First-principles data

GeSbTe₃ (R3m) by HSE06 -> calculated energy gap 0.00 eV
ordered Hf₀.₂₅Ti₀.₇₅O₂ (Cm), (001) biaxial strain, ε = +1% by r2SCAN -> hole eff. mass (directional harmonic avg.) 2.843 m₀, energy difference ΔE with respect to the unstrained lattice 1.957 meV per atom, mean in-plane normal stress in the tension-positive convention 2.844 GPa
MnFeSe₂ (P-4m2), -1.5% [001] uniaxial strain by PBEsol+SOC -> mean density of states in a window of roughly ±0.2 eV centred on E_F 0.708 states/eV per atom, highest spin magnetic moment among all atomic sites 2.021 Bohr magnetons, maximum absolute site-resolved orbital moment m_orb 0.050 Bohr magnetons
ordered In₀.₈Al₀.₂N (Cm) by r2SCAN -> shortest In–neighbor distance in the first coordination shell 2.146 Å, longest center-to-vertex distance in the In coordination polyhedron 2.189 Å
C₆H₆N₂O₂Te (P-1), (001) biaxial strain, ε = +2% by DD-r2SCANH -> calculated E_g (direct) 4.343 eV
KRbNaHoF6 (P42/mmc) by r2SCAN -> highest spin magnetic moment among all atomic sites 3.885 Bohr magnetons
SrFeAl₂ (P2₁/m) by r2SCAN+rVV10 (remark: doubtful: it includes the strain energy of another functional's geometry) -> E_form -0.08 eV atom⁻¹
CdMgO2 (Cmc21) by HSE06 -> mean atomic volume 13.0 Å^3/atom
Ta3ReS8 (P-6m2), +1.5% biaxial strain in the (0001) plane by LDA -> mean density of states in a window of roughly ±0.4 eV centred on E_F 0.612 states/eV per atom
Hg3Zn3Se4Te2 (Cm), -1.6% biaxial strain in the (100) plane by r2SCAN -> mean atomic volume 27.6 Å^3/atom
GaVO₄ (gallium vanadate) (Cmcm), +1.5% [100] uniaxial strain by HSE06 -> longest center-to-vertex distance in the O coordination polyhedron 2.012 Å, mean lateral strain ε_lat -0.565 %
C6Al2Cl10N2S4 (P-1), at 1.5 GPa by GLLB-SC (remark: doubtful) -> hole eff. mass (directional harmonic avg.) 4.298 m₀
PtSbSe (P2₁3) by PBEsol -> bulk modulus B_0 115 GPa
Sc₂CrCu₉ (P4/mmm) by PBEsol+SOC -> magnetic moment per atom 0.36 μB/atom
C10H8N2 (P21/c), +2% uniaxial strain along [001] by r2SCAN+D3(BJ) -> mean atomic volume 10.2 Å^3/atom [observed: unstrained C10H8N2 (P21/c): volume = 10.67 Å³/atom (100 K, diffraction)]
TiCo₅ (F-43m), (001) biaxial strain, ε = +2.25% by r2SCAN (remark: doubtful) -> mean atomic volume 12.1 Å^3/atom